Computed values

formula, space group, case, measured, theory, atomic volume [Å^3/atom]
orthorhombic Ba₂Ru₂N₃F₃, Fmm2, -, -, PBE, 20
PbSi3Ge4, P3m1, -, -, PET-MAD-S 1.6 (machine-learned potential), 24
orthorhombic Y₃Fe₃Ga₈, Immm, -, -, PBE, 17
tetragonal Cs₃ZnCl₅, I4/mcm, +3% uniaxial strain along [110], "unstrained Cs3ZnCl5 (I4/mcm): volume 34.39 Å³/atom (292 K, diffraction)", PBEsol, 34
monoclinic Nb₂Se₃, P2₁/m, -, volume 20.02 Å³/atom (diffraction), r²SCAN, 21
orthorhombic TaNb₃O₈, Pmmm, +0.5% biaxial strain in the (001) plane, -, MACE-MPA-0 (machine-learned potential), 12
hexagonal Be₃InPAs₂, P-6m2, -, -, r²SCAN, 17
MgZn5O6, Cm, -1% uniaxial strain along [100], -, rigid-ion Morse (force field), 12
Sn2Te3Se, R-3m, -, -, SevenNet-l3i5 (machine-learned potential), 34
rhombohedral CaHgBr₃, R3c, -, -, r²SCAN, 33
tetragonal KTlTeCl₆, I-4m2, -, -, LDA, 26
Sc3GaO6, R3, -, -, PET-OMAD-S (machine-learned potential), 11
orthorhombic AlCu, Imma, -, AlCu (C2/m): volume 14.03 Å³/atom (diffraction), PBE, 14
orthorhombic Si₂GeO₆, C222, +2.4% uniaxial strain along [100], -, PET-OMat-S (machine-learned potential), 15
trigonal Nb₂SnO₆, P-3m1, at 4 GPa, Nb2SnO6 (C2/c) at ambient pressure: volume 12.87 Å³/atom (diffraction), r²SCAN, 11
B2 rhodium aluminide, Pm-3m, -, -, PBE, 14